With DFT-LDA, we obtain for BaAl4Si3 in P4/mmm (remark: doubtful: it includes the strain energy of another functional's geometry) a formation energy of -0.1 eV per atom.

Calculations on NbZrN2 in P3m1 with DFT (PBE) yield a density of states within about 0.2 eV of the Fermi level of 0.710 states/eV per atom and a mean Fermi velocity of 2.874 10⁵ m/s.

Calculations on ScGe2SbTe5 in P3m1, no. 156 (under biaxial strain of -0.5% in the (10-10) plane) with DFT-LDA yield a hole mass (harmonic mean over directions) of 0.101 m_e.

Calculations on BaPbSn2O6 in P4/mmm, no. 123 with DFT (PBEsol) (remark: doubtful) yield a hole mass (harmonic mean over directions) of 1.404 m_e.

Measurements on Au (Fm-3m) find a shear modulus of 27.5 GPa, a Poisson's ratio of 0.42 and a transverse speed of sound of 1200 m/s (293 K, hard drawn). Measurements on Au (fcc, Fm-3m) find a Young's modulus of 74.5 GPa. Measurements on Au (phase not stated) find a longitudinal speed of sound of 3.24 km/s (plate (bulk) velocity). Calculations on hcp Au in P63/mmc with EAM (force field) yield a shear modulus (Hill average) of 29.58 GPa, a Young's modulus (Hill average) of 83.85 GPa, an energy relative to the fcc structure of 9.53 meV/atom, a Poisson's ratio (Hill average) of 0.417, a longitudinal speed of sound in a polycrystal of 3.274 km/s and a transverse speed of sound in a polycrystal of 1.233 km/s.

With r2SCAN meta-GGA, we obtain for a nanosheet of ZrS2 (uniaxially strained by -0.75% along a shortest lattice vector) an electron affinity of 5.3 eV.

Calculations on Mn2FeCuSb2 in R3m, no. 160 with PET-OMat-S (machine-learned potential) yield a shear modulus (Hill average) of 40.00 GPa, a Young's modulus (Hill average) of 104.5 GPa, an elastic constant C11 of 145.3 GPa, an elastic constant C12 of 67.54 GPa, an elastic constant C13 of 59.64 GPa and an elastic constant C33 of 145.2 GPa.

Experiment gives InN (P63mc) a formation enthalpy of -4.2 kcal/mol (298 K). With r2SCAN+D3(BJ), we obtain for InN in P-6m2 (started as P-6m2) (remark: doubtful: it includes the strain energy of another functional's geometry) a formation energy of 0.2 eV per atom.

With vdW-DF2, we obtain for Ga5AlP5As in Cm, no. 8 (under biaxial strain of +0.5% in the (001) plane) a hole mass (harmonic mean over directions) of 0.231 m_e.

Calculations on In6AlSb2As5 in Cm, no. 8 with PET-OMat-S (machine-learned potential) yield a formation energy of -0.2 eV per atom.

With DFT (PBEsol), we obtain for a nanosheet of MoSTe (uniaxially strained by +2% along a shortest lattice vector, transverse dimensions unchanged) (remark: doubtful) an electron affinity of 4.9 eV.

Calculations on CsMnHfF7 in Cmcm with PBE+U yield a lattice constant a of 6.713 Å, a lattice constant b of 11.46 Å and a lattice constant c of 8.456 Å.

Calculations on LaCrGe3 in P63/mmc, no. 194 with DFT (PBEsol) yield a formation energy of -0.5 eV per atom.

With SCAN, we obtain for Sn5SbAs6 in Cm, no. 8 (under biaxial strain of +1% in the (100) plane) (remark: doubtful: it includes the strain energy of another functional's geometry) an energy relative to the unstrained cell of 4.023 meV/atom.

With PBE+D3(BJ), we obtain for WTiS3Se in P3m1, no. 156 a density of 6.088 g/cm³, a mean distance to the nearest neighbour of 2.430 Å, a lattice constant a of 3.246 Å, a lattice constant c of 12.16 Å and a mean distance from the Ti site to its 6 nearest neighbours of 2.462 Å.

Calculations on ordered LaGa0.5Al0.5Se3 in C2/m, no. 12 with MACE-MPA-0 (machine-learned potential) (remark: doubtful: it relaxed to a cell whose proportions differ from the given one's by over 8%; without LO-TO splitting) yield a highest zone-center phonon frequency of 307 cm⁻¹.

Calculations on a nanosheet of ordered MoS0.5Se1.5 (uniaxially strained by +1% along a shortest lattice vector) with GFN1-xTB (tight binding) yield an energy relative to the unstrained cell of 0.740 meV/atom and a uniaxial stress, positive in tension of 0.723 N/m.

Calculations on B2Al3As3Sb2 in R3m with DFT (PBEsol) yield a formation energy of 0.1 eV per atom.

Calculations on La2RuAlO6 in I4/m, no. 87 (+1% (001) biaxial strain, out-of-plane dimension fixed) with SevenNet-0 (machine-learned potential) yield an energy relative to the unstrained cell of 2.764 meV/atom and a mean in-plane stress, positive in tension of 3.561 GPa.

Measurements on CO2 (Pa-3) find a volume of 14.82 Å³/atom (150 K, diffraction). With DFT (PBE), we obtain for CO2 in P42/mnm, no. 136 a volume of 10 Å³ per atom.

Calculations on Rb2ScTa2O8 in P4/mmm, no. 123 with MACE-MPA-0 (machine-learned potential) yield a formation energy of -2.5 eV per atom.

In experiments on SnO2 (P42/mnm), the electron mass is 0.3 m_e (density-of-states). With LAK, we obtain for rutile SnO2 in P42/mnm, no. 136 a mean electron effective mass of 0.22 electron masses.

Calculations on HfZrTi2O8 in Pm (+1.5% shear strain between [100] and [010]) with DFT (PBE) yield a mean distance to the nearest neighbour of 1.897 Å, a shortest distance from O to its first shell of neighbours of 1.799 Å and a longest distance from O to its first shell of neighbours of 2.189 Å.

With PBE0, we obtain for SnGe13 in Cm (-3% biaxial strain in the (010) plane, other dimensions held) (remark: doubtful: the step to a band edge, which was taken from another method's bands, may not hold here) a calculated band gap of 1.0 eV.